DFT results

Crystal  Space group  System  Theory  Remark  Result  experiment
ordered In₀.₇₅Ga₀.₂₅Se₀.₆₂₅S₀.₃₇₅  P3m1  uniaxially strained by -1.5% along [1-100]  PBE+D3(BJ)  -  cell length a 3.869 Å; c lattice constant 32.61 Å; density ρ 5.134 g/cm3; average nearest-neighbor distance 2.560 Å; distance from gallium to the closest atom in its first coordination shell 2.505 Å; longest Ga–neighbour distance in the first coordination sphere 2.629 Å  -
ordered Ge₀.₇Si₀.₃  R3m  -  Tersoff (force field)  -  atomic volume 22 Å³/atom  -
MgZnO2  P3m1  -  DFT (LDA)  -  bulk modulus K 143 GPa  -
SnHfTl₄F₁₂  P-3m1  -  DFT (LDA)  -  conduction-band effective mass 0.69 m₀  -
NiFePBr  -  sheet, +1.6% uniaxial strain in its plane, at right angles to a shortest lattice vector  DFT (LDA)  -  electronic DOS in a window of about ±0.2 eV centered on the Fermi energy 0.617 states/eV per atom; energy difference ΔE with respect to the unstrained lattice 1.713 meV per atom; σ2D (uniaxial, tensile positive) 1.067 N/m  -
V₆Na₃N₁₁  P4bm  12 GPa  DFT-PBEsol  -  atomic volume 11 Å³/atom  -
NiAs-type BiPd  -  constrained to the PdTe lattice  vdW-DF-cx  -  calculated band gap Eg 0.0 eV  unstrained BiPd (orthorhombic, Cmc21): band gap = 0 eV (a metal, no gap)
Sc6GaAlC2  P4/mmm  -  PET-OMat-S (machine-learned potential)  -  lowest ω_opt(Γ) (< 0 if imaginary) 119.7 cm-1  -
ordered Sn₀.₇₅Ge₀.₂₅S₀.₂₅Se₁.₇₅  -  free-standing 2D crystal, in-plane strain: +2%, biaxial  SCAN  doubtful  E_vac − E_CBM 5.6 eV  -
PdCoGe  P4/nmm  -  LAK  -  net spin moment 0.3 μB per atom  -
PbAl₂SrO₆  R32  -  DFT-PBE  doubtful: the gap is so narrow that the bands may be crossed or inverted  calculated minimum direct energy gap 0.076 eV  -
YIr2Si2  I4/mmm  -  DFT (LDA)  -  atomic volume 16 Å³/atom  YIr2Si2 (P4/nmm): volume = 16.12 Å³/atom (293 K, diffraction)
SnVTe₄  P2/m  sheared by +2.25% between the [100] and [010] axes  rVV10  -  net spin moment 0.0 μB per atom  -
HfSnSi₂O₈  Cmmm  constrained to the SnGeSi₂O₈ lattice  MACE-MPA-0 (machine-learned potential)  -  lowest ω_opt(Γ) (< 0 if imaginary) 89.11 cm-1  -
Pb2TiSnO6  Pmm2  -  TPSS  -  calculated band gap Eg 2.5 eV  -
rhombohedral double perovskite TaBiBa₂O₆  -  -1.5% (10-10) biaxial strain  DFT-PBEsol  -  c lattice constant 14.43 Å; density ρ 8.181 g/cm3; average nearest-neighbor distance 2.166 Å; distance from tantalum to the closest atom in its first coordination shell 1.988 Å; longest Ta–neighbour distance in the first coordination sphere 1.996 Å; strain perpendicular to the (10-10) plane 1.518 %  -